BiSr$_{2}$I, slab cut parallel to the (11$\bar{2}$0) plane, ~10 Å thick, indexed on the ordered crystal's axes, outermost Bi replaced by As by DFT-HSE06 => computed smallest direct gap 1.553 eV
rutile-type silicon dioxide, (100) surface, thickness t = 10.5 Å by revTPSS => computed smallest direct gap 4.989 eV [expt.: bulk SiO2 (P42/mnm): optical gap 8.75 eV (single crystal, 290 K, optical absorption threshold)]